TlSnCl3 (P-1), neutral Sn interstitial, 30-atom cell, from the pure elements by r²SCAN+SOC (remark: doubtful: it includes the strain energy of another functional's geometry) => formation energy 1.73 eV
Ni3CoSc4 (P4/mmm), iron dopant on a nickel site (site 2 of 2), substituted fraction x = 1/12 by DFT (PBEsol) (remark: doubtful) => net spin moment of the cell 0.967 μB
YLi2O6I (R-3), (11-20)-oriented surface, 7.7 Å thick by SG4 => ionization energy 6.20 eV
NpTe (neptunium monotelluride) (Pm-3m), (110)-oriented surface, 13.1 Å thick by PET-OMat-S (machine-learned potential) => surface energy 0.54 J/m2
CaSrTe4 (P4/nbm), (100)-oriented surface, 6.8 Å thick by N12 => ionization energy 4.92 eV
TiInTl2Cl6 (R-3) by PBEsol+U => largest spin moment on one atom 0.858 μB
PtMg2SrSi (I4mm), (100)-oriented surface, 8.8 Å thick by r²SCAN+D3(BJ) => density of states within about 0.2 eV of the Fermi level 0.439 states/eV per atom
Ca3As2P (P-62m) by hybrid DFT (HSE06) => calculated widest gap near the Fermi level 0.531 eV, calculated gap between filled and empty levels 0.531 eV
MnFeNiGa (F-43m), (110) surface, 8.0 Å film by DFT (r2SCAN) (remark: doubtful: it includes the strain energy of another functional's geometry) => surface energy 1.92 J/m2
InAl2P2Sb (Imm2) by hybrid DFT (HSE06) => calculated smallest direct gap 1.267 eV, hole mass (harmonic mean over directions) 0.324 m_e
Pt3RhLa2Si4 (C222), strontium dopant on a lanthanum site, substituted fraction x = 1/6 by DFT (PBEsol) => lattice constant a 5.917 Å, lattice constant b 5.995 Å, lattice constant c 9.957 Å, mean distance from the doped site to its 16 nearest neighbours 3.245 Å, change in volume per atom 0.045 %
CdK2O2 (Pbcn), (010)-oriented surface, 9.2 Å thick by DFT-LDA => electron affinity 2.04 eV
GdNbO4 (I41/a), (001) surface, 11.0 Å film by HSEsol => calculated band gap 5.22 eV; vs experiment: GdNbO4 (C2/c): optical gap 4.93 eV (from a fit that allows for excitons, at an unstated temperature, by diffuse reflectance, on a powder)
Hf5ScN6 (C2/m), sulfur dopant on a nitrogen site (site 1 of 2), substituted fraction x = 1/18 by r²SCAN+SOC (remark: doubtful: it includes the strain energy of another functional's geometry) => substitution energy 2.85 eV
ZrHf4BN4 (I4/m) by DFT (PBEsol) => volume 11.9 Å³/atom
SnNiPd (P-62m), (10-10)-oriented surface, 18.4 Å thick by DFT (r2SCAN) => density of states within about 0.2 eV of the Fermi level 0.385 states/eV per atom
Y6ZnGeN8 (P-42m), Al substituting for Ge, 1 in 4 by r²SCAN+D3(BJ) (remark: doubtful: it includes the strain energy of another functional's geometry) => substitution energy -1.12 eV
In5P3Sb2 (C2), (100)-oriented surface, 14.5 Å thick by hybrid DFT (HSE06) => electron affinity 3.20 eV
NbCu2Zn3 (P4/mmm), (110) surface, 8.0 Å film by r²SCAN+SOC (remark: doubtful: it includes the strain energy of another functional's geometry) => surface energy 1.66 J/m2
Al2ZnBa2 (Immm), (010)-oriented surface, 6.8 Å thick by vdW-DF (remark: doubtful) => density of states within about 0.2 eV of the Fermi level 0.772 states/eV per atom
Ni8Nb (I4/mmm) by BEEF-vdW => net magnetic moment 0.10 μB/atom
Cd4ZnSe2S3 (C2) by PBEsol+D3 => onset of strong absorption (10 per μm) 2.491 eV, reflectance at 589 nm 23.21 %, refractive index at 589 nm 2.811, extinction coefficient at 589 nm 0.345, refractive index at 193 nm 1.947, extinction coefficient at 193 nm 1.608
TiTaGe (I4/mmm), Zr substituting for Ta, 1 in 10 by DFT-LDA (remark: doubtful: it includes the strain energy of another functional's geometry) => substitution energy 0.12 eV
Ga2In3P5 (C2), (100)-oriented surface, 4.5 Å thick by DFT (r2SCAN) => mean distance to the nearest neighbour 2.385 Å, distance between the film's outermost nuclei 3.357 Å, shortest distance between two atoms 2.209 Å